Computed values

GdO(OH) in P2$_{1}$/m, #11 / an estimate of Ce³⁺'s light (PBEsol ΔSCF and a learned potential's force constants) / estimated ΔE$_{Stokes}$(Ce³⁺) 0.24 eV / estimated PL linewidth of each Ce(III) doublet component at room temperature 216 meV